Simulation summary

When unstrained Pd (Fm-3m) is measured, the volume is 14.75 Å³/atom (diffraction). According to LAK, Pd [Fm-3m] (-1.6% biaxial strain in the (110) plane) has a mean atomic volume of 16.2 Å3/atom.
According to r²SCAN+D3(BJ), ordered LaSe0.75S0.25At [#8] has a mean atomic volume of 38.3 Å3/atom.
At the LDA level, CoWP2 [#194] shows a mean atomic volume of 12.7 Å3/atom.
According to PBEsol, RbHgAlF6 [#149] has a mean atomic volume of 17.6 Å3/atom.
According to HSE06, HfSi4C3Ge2 [#8] has a mean atomic volume of 14.6 Å3/atom.
According to PET-OMat-S (machine-learned potential), ordered AgIn0.5Al0.5Se2 [#82] has a mean atomic volume of 27.1 Å3/atom.
At the vdW-DF3-opt1 level, Au4Sn [I-42m] shows a mean atomic volume of 21.5 Å3/atom.
At the r²SCAN-L level, ZrRhNiIn [#216] shows a mean atomic volume of 16.6 Å3/atom.
At the BEEF-vdW level, full-Heusler TiFe2Ge [#225] shows a mean atomic volume of 12.1 Å3/atom.
At the HSE06 level, SnGe6C [P3m1] (+2.25% uniaxial strain along [0001]) shows a mean atomic volume of 21.8 Å3/atom.
At the PBEsol+U level, CaMoAsO6 [P312] shows a mean atomic volume of 12.4 Å3/atom.
At the r²SCAN-L level, ordered In0.25Ga0.5Al0.25Sb0.75As0.25 [#38] shows a mean atomic volume of 29.0 Å3/atom.
As measured, unstrained TaC (Fm-3m) has a volume of 11.04 Å³/atom (diffraction). According to HSE03+SOC, rock salt TaC [#225] (-0.8% biaxial strain in the (110) plane) has a mean atomic volume of 10.9 Å3/atom.
According to PET-MAD-S 1.6+D3(BJ) (machine-learned potential), Ag3VSe4 [#215] has a mean atomic volume of 28.8 Å3/atom.
In experiments on K2AgSb (C2221), the volume is 33.97 Å³/atom (diffraction). According to Hartree-Fock, K2AgSb [#63] has a mean atomic volume of 40.1 Å3/atom.
At the r2SCAN level, ZrNbN2 [#123] shows a mean atomic volume of 11.4 Å3/atom.
According to GFN1-xTB (tight binding), Mo4S7Te [R3m] has a mean atomic volume of 18.7 Å3/atom.
According to rVV10, CaTlSeCl [R3m] has a mean atomic volume of 29.9 Å3/atom.
At the r2SCAN level, MgIn3 [#221] shows a mean atomic volume of 24.3 Å3/atom.
At the PBEsol level, CdSiBr6 [R-3] shows a mean atomic volume of 26.3 Å3/atom.
At the r2SCAN level, Nb2Pd [#140] (-1.6% biaxial strain in the (001) plane) shows a mean atomic volume of 17.1 Å3/atom.
According to HSE06, ordered Ge0.3Si0.7 [#160] has a mean atomic volume of 20.9 Å3/atom.
At the PBEsol level, MnCo2Pt [#123] shows a mean atomic volume of 11.6 Å3/atom.
At the HISS level, SrYB2O6 [R-3] shows a mean atomic volume of 13.2 Å3/atom.